The (001) surface of LiAg2 (P2/m) (6.7 Å film) was studied in optB86b-vdW (remark: doubtful: it includes the strain energy of another functional's geometry), where its surface energy equals 1.00 J/m².

Within DFT-LDA, substitutional Bi (Bi$_{\mathrm{Te}}$) in t-Te (11.1% Bi doping, +1.6% biaxial strain in the (0001) plane) is found to have a theoretical E$_{gap}$ (HOMO-LUMO) of 0.000 eV.

Within DFT (PBEsol), a neutral S vacancy (site 3 of 4) in HgZn3S4 (Pm) (under +2% of biaxial strain in the (010) plane ({11-20} on the underlying hexagonal axes), 32-atom cell) is found to have an average outward displacement of the defect's nearest neighbors of 0.061 Å and a maximum atomic displacement in the host lattice of 0.656 Å.

A neutral vacant vanadium site (Va$_{\mathrm{V}}$) in Cr$_{2}$VO$_{4}$ (Fd$\bar{3}$m) (simulation box of 28 atoms) was studied in DFT (PBE), where its electronic DOS in a window of about ±0.4 eV centered on the Fermi energy equals 0.232 states/eV per atom, its spin polarisation of the electronic states near the Fermi level equals 73.12 %, its total spin magnetic moment of the cell equals 30.9 μ_B and its largest single-site spin moment (m$_{max}$) equals 2.925 μ_B.

Within DFT (PBE), a neutral vacant P site (Va$_{\mathrm{P}}$) (next to 3 Al and 1 In) in CuPt-type In$_{0.5}$Al$_{0.5}$P (28-atom supercell, referenced to the pure elements) is found to have an energy of formation of 3.75 eV.

Within revPBE, Nb$_{2}$WVO$_{8}$ (Cmm2) (remark: not the ground state) is found to have a total magnetic moment per atom of 0.20 μ_B/atom.

Within DFT (PBE), substitutional Hf (Hf$_{\mathrm{W}}$) in W (Im$\bar{3}$m) (1 out of 32) is found to have a ΔE$_{sub}$ of -0.16 eV.

A sheet of NbSeSBr2 (P-1) (1 layer) was studied in DFT-LDA, where its ionisation energy equals 5.30 eV.

GeSiO4 (Pmn21) was studied in HSE06@PBE, where its theoretical bandgap energy equals 4.88 eV.

Ge incorporated on the Ga sublattice (Ge$_{\mathrm{Ga}}$) (next to 1 Ga and 3 S) in InGa$_{3}$Se$_{2}$S$_{2}$ (P3m1) (8.33% Ge-doped) was studied in PBE+D3 (remark: doubtful: the moment doesn't fit the electron count, so bands are partly filled on this k-mesh), where its theoretical E$_{gap}$ (HOMO-LUMO) equals 0.000 eV.

Within DFT (PBEsol), ScGa3O6 (R-3) is found to have an elastic-constant Debye temperature T$_{D}$ of 593.5 K.

Within r2SCAN meta-GGA, Pb$_{4}$C$_{3}$Ge (P3m1) is found to have a volume of 21.6 Å³ per atom.

A (0001) slab of Mn$_{3}$Ir (P6$_{3}$/mmc) (8.0 Å thick layer) was studied in PET-OMAD-S (machine-learned potential), where its surface energy equals 2.79 J/m².

Within PET-OMat-S+D3(BJ) (machine-learned potential), BiSb$_{3}$Se$_{3}$Te$_{3}$ (Cm) is found to have a formation energy per atom of -0.25 eV atom⁻¹.

Ca$_{4}$ClF$_{7}$ (P$\bar{4}$3m) was studied in DFT (PBEsol), where its volume equals 14.8 Å³ per atom.

Within DFT (PBEsol), a (11$\bar{2}$0) slab of ordered Sn$_{0.5}$Si$_{0.5}$C (R3m) (5.0 Å thick layer) is found to have an E$_{vac}$ − E$_{CBM}$ of 4.66 eV.

SrCu$_{2}$Sb$_{2}$ (P4/nmm) was studied in r2SCAN meta-GGA, where its unit cell dimension a equals 4.566 Å, its lattice parameter c equals 10.77 Å, its density equals 6.776 g/cc, its average distance from each atom to its closest neighbor equals 2.784 Å and its shortest interatomic distance equals 2.567 Å. Measurements on it find a = 4.516, c = 10.901 Å (CaBe2Ge2-type tetragonal, 300 K, powder XRD).

ordered Al$_{1.5}$Ga$_{0.5}$O$_{3}$ (R3) was studied in PBEsol0, where its theoretical largest spacing between adjacent energy levels near the Fermi level equals 7.516 eV and its theoretical E$_{gap}$ (HOMO-LUMO) equals 7.516 eV. Measurements on Al1.5Ga0.5O3 (alloy, R-3c) find a band gap of 7.88 eV (film, XPS energy-loss onset).

A neutral Cr interstitial in monoclinic Cr5Te8 (C2/m) (26-atom cell, Te-rich) was studied in MACE-MPA-0 (machine-learned potential), where its energy of formation equals 0.82 eV.

A (010) slab of TiPdSi$_{2}$ (P2$_{1}$/m) (3.5 Å thick layer) was studied in DFT (PBEsol), where its surface energy equals 1.56 J/m².

Al incorporated on the Ga sublattice (Al$_{\mathrm{Ga}}$) in CdGa$_{2}$O$_{4}$ spinel (1 out of 8) was studied in DFT (PBE), where its ΔE$_{sub}$ equals -2.78 eV.

LaAuSb2 (P4/nmm) was studied in DFT (PBEsol), where its electronic DOS in a window of about ±0.2 eV centered on the Fermi energy equals 0.287 states/eV per atom.

Within AM05, NaLiGa8 (C2/m) (remark: doubtful: it includes the strain energy of another functional's geometry) is found to have a formation energy per atom of -0.14 eV atom⁻¹.

Within PBE+D3, ordered Al$_{0.5}$In$_{0.5}$N (P4/mmm) is found to have a volume of 11.0 Å³ per atom.

A neutral Li interstitial in SiGe (Imm2) (under -1.2% of biaxial strain in the (110) plane, 32-atom cell, Si-rich) was studied in MACE-MPA-0 (machine-learned potential), where its energy of formation equals 0.00 eV.

TaMo (Cmmm) was studied in DFT-LDA, where its electronic DOS in a window of about ±0.2 eV centered on the Fermi energy equals 0.705 states/eV per atom and its average electron speed at the Fermi level equals 6.655 10⁵ m/s.

Within DFT (PBE), the (100) surface of orthorhombic PtSi (Pnma) (11.2 Å film) is found to have a workfunction of 5.01 eV. Experiment gives PtSi (Pnma) a work function of 5.4 eV (approximate mid-value of reported values).

A (11$\bar{2}$0) slab of MnCo (P$\bar{6}$m2) (8.5 Å thick layer) was studied in DFT (PBEsol) (remark: doubtful), where its workfunction equals 4.48 eV.

A (100) slab of PtNiAl$_{2}$ (Pmn2$_{1}$) (8.2 Å thick layer) was studied in DFT-LDA (remark: doubtful: it includes the strain energy of another functional's geometry), where its surface energy equals 2.10 J/m².

A (11$\bar{2}$0) slab of millerite (NiS) (18.8 Å thick layer) was studied in DFT (PBEsol), where its workfunction equals 5.24 eV.

InFeO$_{3}$ (P6$_{3}$/mmc) was studied in DFT (PBEsol), where its largest single-site spin moment (m$_{max}$) equals 2.448 μ_B.

A two-dimensional (2D) nanosheet of InB$_{2}$N$_{3}$ (R$\bar{3}$c) (1 layer thick) was studied in DFT-LDA, where its E$_{vac}$ − E$_{CBM}$ equals 2.29 eV.